{"formula": "Bi₂PbSr", "sg": "#123", "xc": "r²SCAN+rVV10", "bulk modulus [GPa]": 44}
{"formula": "Ga₁₆Ni₇Zr₆", "sg": "#225", "xc": "r2SCAN", "volume [Å³/atom]": 15.3}
{"formula": "V₂MnO₇", "sg": "#9", "case": "pH: 7", "xc": "a Pourbaix diagram (r²SCAN+U, with tabulated energies of ions and oxides)", "driving force to decompose in water at pH 7 and 1.23 V [eV per atom]": 0.09, "share of its atoms other than O and H that dissolve or leave as gas at pH 7 and 1.23 V [%]": 67, "volume of the solids with oxygen that it turns into at pH 7 and 1.23 V, over its own": 0.2}
{"formula": "Zn3W3O8", "sg": "R-3m", "xc": "r2SCAN", "net moment [μB/atom]": 0.00}
{"formula": "Li4O(OH)2", "sg": "I4/mmm", "xc": "optB86b-vdW", "volume [Å³/atom]": 8.5}
{"formula": "Y₄Si₂O₇S₃", "sg": "#141", "xc": "HSE06", "calculated least direct gap [eV]": 3.53, "measured": "band gap = 3.6 eV (approximate)"}
{"formula": "NbS3-I", "sg": "P-1", "case": "neutral Nb vacancy, Nb-rich", "xc": "r²SCAN+rVV10", "defect formation energy [eV]": 4.83}
{"formula": "IrSr₄O₆", "sg": "#167", "case": "(11-20) facet", "xc": "r2SCAN", "ionization energy [eV]": 2.41}